DFT results

PtB in P63/mmc
functional: PBEsol
cell volume per atom: 10.8 Å^3/atom
measured: volume 9.91 Å³/atom (diffraction)

Ni5PtCu4Ga2 in C2/m
functional: MACE-MPA-0 (machine-learned potential)
cell volume per atom: 12.2 Å^3/atom